DFT results

| crystal | space group | case | method | remark | highest zone-center phonon frequency [cm⁻¹] | experimental value |
|---|---|---|---|---|---|---|
| SrZrO3 | R-3c | - | DFT (PBEsol) | without LO-TO splitting | 791 | - |
| BaAl2O4 | No. 40 | -1% (001) biaxial strain | DFT (PBEsol) | without LO-TO splitting | 932 | - |
| HfW2VC4 | No. 139 | - | PET-MAD-S 1.6 (machine-learned potential) | without LO-TO splitting | 700 | - |
| KCaI2Br | No. 1 | +1% (001) biaxial strain | DFT (PBEsol) | without LO-TO splitting | 198 | - |
| B7N4As3 | I-4m2 | - | PET-OMat-S (machine-learned potential) | without LO-TO splitting | 959 | - |
| Pt8NiPd | P4/m | - | r2SCAN meta-GGA | without LO-TO splitting | 197 | - |
| Cs2PbCl2At2 | No. 139 | at p = 3 GPa | DFT-LDA | without LO-TO splitting | 200 | - |
| YCd2AsO6 | R3 | - | SevenNet-l3i5+D3(BJ) (machine-learned potential) | without LO-TO splitting | 689 | - |
| K6OSI2 | Fm-3m | - | MACE-MPA-0 (machine-learned potential) | without LO-TO splitting | 229 | - |
| Pd4S | P-421c | +2.4% uniaxial strain along [100] | r2SCAN meta-GGA | without LO-TO splitting | 308 | - |
| SiO2 | No. 33 | - | DFT (PBEsol) | without LO-TO splitting | 1175 | SiO2 (P42/mnm): highest zone-centre phonon = 966.2 cm⁻¹ (Raman) |
| ordered Si0.5Ge0.5 | No. 187 | +2.4% shear deformation between [0001] and [11-20] | r2SCAN meta-GGA | without LO-TO splitting | 467 | Si0.5Ge0.5 (diamond-type random alloy, Fd-3m): highest zone-centre phonon = 490 cm⁻¹ (film, 300 K, Raman scattering) |
| TiAu4 | I4/mmm | - | PET-OMAD-S (machine-learned potential) | without LO-TO splitting | 213 | - |
| AlB4N5 | No. 160 | - | PET-OMAD-S (machine-learned potential) | without LO-TO splitting | 1248 | - |
| AgSeO3 | P21/m | +3% biaxial strain in the (001) plane | HSE06 hybrid DFT | without LO-TO splitting | 890 | - |
| Cs2LiAgThO4 | No. 8 | using the Rb2LiAgThO4 cell parameters | DFT (PBEsol) | without LO-TO splitting | 615 | - |
| SnSi2 | No. 12 | - | DFT (PBEsol) | without LO-TO splitting | 492 | - |
| Cd4Zn3S6Se | R3m | +1% biaxial strain in the (0001) plane, other dimensions held | SevenNet-l3i5 (machine-learned potential) | without LO-TO splitting | 301 | - |
| NiAu2 | No. 139 | - | EAM (force field) | without LO-TO splitting | 193 | - |
| BaHgO2 | No. 194 | - | r2SCAN+D3(BJ)-ATM | without LO-TO splitting | 713 | - |
| MgZn2SeTe2 | No. 156 | - | DFT (PBEsol) | without LO-TO splitting | 290 | - |
| K2TeSe3 | Cc | - | MACE-MPA-0 (machine-learned potential) | without LO-TO splitting | 209 | - |
| Ta2CuAl3 | No. 166 | - | DFT (PBEsol) | without LO-TO splitting | 551 | - |
| Ga2Al3P2Sb3 | No. 160 | - | r2SCAN meta-GGA | without LO-TO splitting | 386 | - |
| ordered Sn0.75Ge0.25O2 | No. 47 | - | r2SCAN meta-GGA | without LO-TO splitting | 824 | - |
| KInO2 | No. 164 | - | SevenNet-0 (machine-learned potential) | without LO-TO splitting | 443 | - |
| Sc2NbZn | No. 123 | -1.2% (100) biaxial strain | r2SCAN meta-GGA | without LO-TO splitting | 232 | - |
| ordered In0.2Ga0.8Sb | No. 119 | - | PET-OMat-S+D3(BJ) (machine-learned potential) | without LO-TO splitting | 222 | - |
| KN3 | No. 123 | - | SevenNet-l3i5+D3(BJ) (machine-learned potential) | without LO-TO splitting | 2201 | KN3 (I4/mcm): highest zone-centre phonon = 2030 cm⁻¹ (powder, IR spectroscopy) |
| Cd3Zn3SeTe5 | No. 156 | uniaxially strained by +3% along [0001] | HSE06 hybrid DFT | without LO-TO splitting | 209 | - |
| MgLaAlPb2 | No. 156 | - | PET-OMat-S (machine-learned potential) | without LO-TO splitting | 209 | - |
| Fe2CoPt3 | P2/m | - | EAM (force field) | without LO-TO splitting | 239 | - |